Calculated properties

CrSnF4 (No. 15) / r²SCAN+U / Cr spin moment magnitude (with SOC) 3.13 Bohr magnetons / total spin moment (SOC included) 4.00 μB per formula unit
tellurium (No. 166) / r²SCAN+rVV10 / EFG tensor eigenvalue Vzz for Te -3.14 ×10²¹ V/m² / EFG asymmetry (Te) 0.00 [measured: Te (P3121): field gradient asymmetry = 0.64 (for Te, at 4.2 K, by Mössbauer spectroscopy, on a single crystal)]